DFT results

Task: estimate the DFT-HSE06 result for LiY(CO3)2 (space group I-42d).
Answer: theoretical band gap 7.0 eV

Q: What does r2SCAN+rVV10 give for monoclinic Ba3CaGe2 (space group P21/m, No. 11)?
A: The theoretical band gap is 0.2 eV.

Task: estimate the DFT-HSE06 result for V2O2(OH)3 (space group Cm).
Answer: theoretical band gap 2.3 eV

Q: What does DFT-HSE06 give for monoclinic Al2Te5 (space group C2/m, No. 12)?
A: The theoretical band gap is 1.4 eV.

Q: What does DFT-HSE06 give for rhombohedral Ca2O16Zr7 (space group R-3, No. 148)?
A: The theoretical band gap is 5.5 eV.

Q: What does DFT-r2SCAN give for Ca2Rh3Al5 (space group Ibam)?
A: The theoretical band gap is 0.0 eV.

Task: estimate the DFT-HSE06 result for orthorhombic Li2SiO3 (lithium metasilicate) (space group Cmc21, No. 36).
Answer: theoretical band gap 7.2 eV

Task: estimate the r2SCANh result for Mg4Hg3CdSi8P16 (space group I-4).
Answer: theoretical band gap 2.2 eV

Task: estimate the DFT-HSE06 result for monoclinic CaGeLa2O6 (space group P21/c, No. 14).
Answer: theoretical band gap 6.0 eV

Q: What does DFT-r2SCAN give for triclinic Cs8Mg4MoO4(SeO4)7·24H2O (space group P1, No. 1)?
A: The theoretical band gap is 5.0 eV.

Q: What does DFT-HSE06 give for monoclinic Cs2S3Si (space group C2/m, No. 12)?
A: The theoretical band gap is 4.1 eV.

Task: estimate the r2SCAN+rVV10 result for rhombohedral Pb2SeTe (space group R-3m, No. 166).
Answer: theoretical band gap 0.8 eV
In experiments on PbSe0.5Te0.5 (alloy, Fm-3m), the band gap is 0.3 eV (300 K, optical gap).

Task: estimate the DFT-HSE06 result for triclinic MnMo3Nb8O32 (space group P1, No. 1).
Answer: theoretical band gap 1.7 eV

Q: What does HSE06+D3 give for In7Sb25S48 (space group Cm) (no spin)?
A: The theoretical band gap is 1.8 eV.

Q: What does DD-r2SCANH give for orthorhombic GaHo3S6 (space group Cmc21, No. 36) (remark: 4f levels left out)?
A: The theoretical band gap is 3.5 eV.
Experiment gives it a band gap of 3.03 eV (powder, optical absorption edge).

Task: estimate the DFT-HSE06 result for tetragonal Hf7O32WZr8 (space group I-42m, No. 121).
Answer: theoretical band gap 2.8 eV

Q: What does r2SCANh give for rhombohedral AlCdSbTe (space group R3m, No. 160)?
A: The theoretical band gap is 1.9 eV.

Task: estimate the DFT-HSE06 result for W18O49 (space group P2/m).
Answer: theoretical band gap 0.0 eV

Task: estimate the DFT-HSE06 result for triclinic BaGa2GeS6 (BGGS) (space group P1, No. 1).
Answer: theoretical band gap 3.5 eV
Experimentally, BaGa2GeS6 (trigonal, R3) has a band gap of 3.26 eV.

Task: estimate the DFT-HSE06 result for monoclinic Cd2P3SbSn2 (space group C2, No. 5).
Answer: theoretical band gap 0.8 eV

Q: What does HSEsol give for pyrochlore Lu2Ti2O7 (space group Fd-3m)?
A: The theoretical band gap is 4.4 eV.

Q: What does G0W0 with spin-orbit coupling give for monoclinic GeO5Pb3 (space group P21, No. 4)?
A: The theoretical band gap is 3.6 eV.

Task: estimate the evGW0 result for CoSi3P3 (space group P21).
Answer: theoretical band gap 1.7 eV
Experimentally, it has a band gap of 1.46 eV (powder, diffuse reflectance).

Q: What does DFT-HSE06 give for Bi2SeS2 (space group R-3m)?
A: The theoretical band gap is 1.2 eV.

Q: What does DFT-HSE06 give for orthorhombic Ho3O7Ta (space group C2221, No. 20) (remark: 4f levels left out)?
A: The theoretical band gap is 5.1 eV.

Task: estimate the DFT-HSE06 result for orthorhombic Cu2SeSiTe2 (space group Cmc21, No. 36).
Answer: theoretical band gap 1.0 eV

Task: estimate the HSE06+D3 result for rhombohedral BiSbTe3 (space group R3m, No. 160).
Answer: theoretical band gap 0.4 eV

Q: What does GW (G₀W₀@r2SCAN) give for cubic AlAs8In7 (space group F-43m, No. 216) (start: r²SCAN)?
A: The theoretical band gap is 0.7 eV.

Task: estimate the G0W0 with spin-orbit coupling result for orthorhombic AsInSe (space group Pbam, No. 55).
Answer: theoretical band gap 1.4 eV

Task: estimate the DFT-r2SCAN result for orthorhombic CGa3N3Si (space group Pmn21, No. 31).
Answer: theoretical band gap 2.7 eV

Q: What does HSEsol give for monoclinic Be8NSb15Si8 (space group C2, No. 5)?
A: The theoretical band gap is 0.5 eV.

Task: estimate the PBE0 result for tetragonal Li10O9Zn4 (space group P42/nmc, No. 137).
Answer: theoretical band gap 4.9 eV